According to DFT (PBEsol), Al3Ir3TiHf2Mg3 (Imm2) (under biaxial strain of +1.5% in the (001) plane, other dimensions fixed) (remark: doubtful) has a static dielectric constant of 40.2. At the BEEF-vdW level, HfAg2BaSe3S (P1) shows a formation energy of -1.09 eV/atom. According to DFT (r2SCAN), ZrHf2Sc9 (Immm) (-2.25% [010] uniaxial strain, lateral dimensions fixed) has a mean distance to the nearest neighbour of 3.182 Å, a shortest distance from Hf to its first shell of neighbours of 3.187 Å and a longest distance from Hf to its first shell of neighbours of 3.257 Å. According to hybrid DFT (HSE06), Mn4SSeTe2 (R3m) (lattice fixed to that of Zn4SSeTe2) has a net magnetic moment of 2.50 μB/atom. At the DFT (r2SCAN) level, MoTi2Ge2Si4 (C222) shows an electron-phonon coupling constant λ of 0.258 and an electrons' mean free path at 300 K of 12.53 nm. At the hybrid DFT (HSE06) level, In3B4P6As (R3m) shows a calculated band gap of 0.36 eV. According to DFT (r2SCAN), Ca3NbSn2O9 (P-3m1) has a density of 5.059 g/cm³, a mean distance to the nearest neighbour of 2.149 Å, a lattice constant a of 5.702 Å, a lattice constant c of 6.930 Å and a mean distance from the Ca site to its 12 nearest neighbours of 2.845 Å. According to DFT (r2SCAN), Pd5Mo (P-62m) has a lattice constant a of 4.801 Å, a lattice constant c of 4.460 Å, a density of 11.71 g/cm³ and a mean distance to the nearest neighbour of 2.735 Å. At the DFT (LDA) level, Al3InPSb3 (R3m) (lattice fixed to that of GaAl3PSb3) shows a calculated band gap of 0.48 eV. At the PET-OMat-S (machine-learned potential) level, CuNiRhHf (Pmmm) (-0.8% (001) biaxial strain) shows an energy relative to the unstrained cell of 1.738 meV/atom and a mean in-plane stress, positive in tension of -2.524 GPa. At the MS0 level, TaCo2P2 (P-3m1) shows a calculated band gap of 0.00 eV. According to PET-OMat-S (machine-learned potential), ZnHg3STe3 (Amm2) has a formation energy of -0.20 eV/atom. According to DFT (PBEsol), Mo2MgO4 (Fd-3m) (at 12 GPa) has a density of states within about 0.4 eV of the Fermi level of 0.430 states/eV per atom. At the DFT (PBEsol) level, Li7TaO6 (R3) (+1.2% biaxial strain in the (0001) plane) (remark: without LO-TO splitting) shows a highest zone-center phonon frequency of 731 cm-1. At the DFT (PBEsol) level, Al (uniaxial [111] strain of -2.4%) (remark: doubtful: the cell may not be fully relaxed) shows a phonon-limited resistivity at 300 K of 2.3 μΩ cm. In experiments on unstrained Al (fcc, Fm-3m), the resistivity is 2.66 μΩ cm (300 K, eddy current conductivity). According to mBEEF, K2SnHfTe2Se2 (P2/m) has a formation energy of -1.00 eV/atom. According to MACE-MPA-0 (machine-learned potential), HgPdYGe2 (I-4m2) has an elastic constant C11 of 81.14 GPa, an elastic constant C12 of 89.25 GPa, an elastic constant C13 of 72.16 GPa, an elastic constant C33 of 116.4 GPa and an elastic constant C44 of -2.63 GPa. At the LAK level, Rh10ScZr (C2/m) (remark: doubtful: it includes the strain energy of another functional's geometry) shows an energy of mixing from ZrRh5 and ScRh5 in the Cmmm structure of 1.440 meV/atom. At the hybrid DFT (HSE06) level, InGd2La (P4/mmm) (remark: not the ground state) shows a net magnetic moment of 3.75 μB/atom. According to BEEF-vdW, BiSnHf2Sb2 (Cm) has a density of states within about 0.4 eV of the Fermi level of 0.415 states/eV per atom and an energy of mixing from Hf2SnSb3 and Hf2SnBi3 in the P-4m2 structure of 17.31 meV/atom. At the DFT (r2SCAN) level, TiGeO4 (I41/a) (remark: without LO-TO splitting) shows a highest zone-center phonon frequency of 811 cm-1. According to DFT (r2SCAN), Al2ScN3 (I-4m2) (uniaxial [100] strain of -0.75%) has a calculated band gap of 2.85 eV. At the MACE-MPA-0 (machine-learned potential) level, PdBaGe3 (I4mm) (at 0.5 GPa) shows a lowest optical phonon at the zone centre (negative if imaginary) of 84.40 cm⁻¹. According to PET-OMat-S (machine-learned potential), InCr2 (I4/mmm) has a bulk modulus of 85 GPa. At the DFT (PBEsol) level, Ba2AgP (R-3m) (remark: doubtful) shows a mean electronic relative permittivity of 11.17 and a long-wavelength refractive index (mean over directions) of 3.342. At the HSEsol+SOC level, ZrTi3C2As2 (P3m1) (lattice fixed to that of Ti3TaC2As2) shows a density of states within about 0.2 eV of the Fermi level of 0.509 states/eV per atom. According to MACE-MPA-0 (machine-learned potential), Sn2Co2Si (P-3m1) has a lowest optical phonon at the zone centre (negative if imaginary) of 89.43 cm⁻¹. According to DFT (r2SCAN), Ge4SnSSe4 (R3m) has a volume of 24.2 Å³/atom. According to DFT (PBEsol), BiPO4 (Cmcm) has a formation energy of -2.01 eV/atom. In experiments on BiPO4 (monoclinic, P21/c), the formation enthalpy is -1173 kJ/mol. According to r2SCAN+D3(BJ), CdSrAsI (R-3m) has a lowest optical phonon at the zone centre (negative if imaginary) of 28.91 cm⁻¹. According to DFT (LDA), SnLa2CaO6 (R3) has a hole mass (harmonic mean over directions) of 1.459 m_e. At the hybrid DFT (HSE06) level, chalcopyrite GaAgS2 shows a calculated band gap of 2.27 eV. Experiment gives it a band gap of 2.7 eV (77 K, photoluminescence excitation).